First-principles data

C11b Zr2Cu
functional: r2SCAN+rVV10
formation enthalpy: -0.1 eV atom⁻¹
lab value: formation enthalpy = -32.85 kJ/mol, or -0.1135 eV/atom (high-temperature calorimetry)

EuO (space group Fm-3m)
functional: r2SCAN+rVV10
formation enthalpy: -3.1 eV atom⁻¹
lab value: formation enthalpy = -587.4 kJ/mol, or -3.044 eV/atom (rock-salt, 298 K)

CoNi2 (space group Immm)
functional: r²SCAN
formation enthalpy: 0.0 eV atom⁻¹

Sc2SbS (space group R-3m)
functional: GGA-PBEsol
formation enthalpy: -1.5 eV atom⁻¹

Hg4Te3Se (space group Pmn21)
functional: r2SCAN+rVV10
formation enthalpy: -0.2 eV atom⁻¹

NaRhBi (space group P4/nmm)
functional: r²SCAN
formation enthalpy: -0.3 eV atom⁻¹

SrCa2Ti2O7 (space group I4/mmm)
functional: HSE
formation enthalpy: -3.2 eV atom⁻¹

MgAl2SiN4 (space group Pc)
functional: HSE
formation enthalpy: -1.4 eV atom⁻¹